DFT results

SrAlSi (space group I41md) was studied in r2SCAN, where its resistivity at 300 K equals 70.4 μΩ cm.
Nb3WAl2 (space group P4/mmm) was studied in r²SCAN-L, where its volume equals 16.8 Å³ per atom.
Within r2SCAN, PbNbO3 (space group Pm-3m) (remark: without LO-TO splitting) is found to have a top optical phonon of 539 cm⁻¹.
Within HLE17, Pb3Sn2S4Se (space group R3m) (-0.8% biaxial strain in the (0001) plane) is found to have a theoretical smallest direct gap of 0.820 eV.
Sc2Co (space group I4/mcm) was studied in PET-OMat-S (machine-learned potential), where its energy of formation equals -0.26 eV per atom. Measurements on it find a formation enthalpy of -0.277 eV per atom (give or take 0.02, by direct synthesis calorimetry).
Within TASK, HfThCl8 (space group I-4m2) is found to have a hole mass (harmonic mean over directions) of 1.235 m_e.
Within PBEsol+DMFT, HfCrC (space group P3m1) is found to have a largest lasting moment of a d shell in the paramagnet of 0.908 μB, a largest instantaneous moment of a d shell of 2.182 μB and a mass enhancement of the quasiparticles of 1.786.
Within PBEsol, ordered PbGeS0.5Te1.5 (space group R3m) is found to have a theoretical band gap of 0.53 eV.
Within PBEsol, CrFe2Pd2 (space group I4/mmm) (at 3 GPa) (remark: doubtful) is found to have a volume of 12.3 Å³ per atom.
Ga4Al3PAs6 (space group R3m) (-1.5% uniaxial strain along [0001]) was studied in PBEsol, where its energy relative to the unstrained cell equals 2.084 meV/atom and its uniaxial stress, positive in tension equals -1.987 GPa.
Within PBEsol, WC-type niobium mononitride (-1% biaxial strain in the (10-10) plane) (remark: doubtful) is found to have a resistivity at 300 K of 27.0 μΩ cm. Experiment gives unstrained NbN (fcc, Fm-3m) a resistivity of 78 μΩ cm.
Within PBEsol, BaPbF4 (space group P4/mmm) is found to have a lowest optical phonon at the zone centre (negative if imaginary) of 54.98 cm⁻¹, a mean electronic relative permittivity of 2.878, a long-wavelength refractive index (mean over directions) of 1.696 and a birefringence (extraordinary less ordinary index) of -0.022.